Computed values

Compound  Symmetry  Case  measured  Theory  Result
tungsten diselenide (WSe$_2$)  -  2D sheet  -  HSE06  ionization potential 5.46 eV
InGaAlN3  P3m1  +2.4% uniaxial strain along [11-20]  -  HSE06@PBE  calculated band gap 1.81 eV
Ba2ZrTiO6  Fm-3m  -  -  HSE06  calculated smallest direct gap 3.802 eV
CaMg$_5$SnGeO$_2$  #38  -  -  MACE-MPA-0 (machine-learned potential)  lowest optical phonon at the zone centre (negative if imaginary) 71.55 cm⁻¹
NaCuSe  #129  -  -  PET-OMat-S (machine-learned potential)  elastic constant C44 20.30 GPa; Poisson's ratio (Hill average) 0.292; longitudinal speed of sound in a polycrystal 3.771 km/s; transverse speed of sound in a polycrystal 2.042 km/s; elastic Debye temperature 253.5 K
PtNi3GeSi3  Pm  +1.6% biaxial strain in the (001) plane  -  PBE  density of states within about 0.2 eV of the Fermi level 0.303 states/eV per atom; energy relative to the unstrained cell 4.879 meV/atom; mean in-plane stress, positive in tension 3.703 GPa
CdI2-type magnesium dichloride  -  +1.5% equibiaxial strain in (0001), other strain components zero  unstrained MgCl2 (R-3m): band gap = 7.5 eV (estimated from Cl K X-ray emission and absorption spectra)  r²SCAN+D3(BJ)  calculated band gap 6.22 eV
KNaBi2Hf4O12  Pmm2  -  -  PBEsol  mean electron effective mass 0.52 electron masses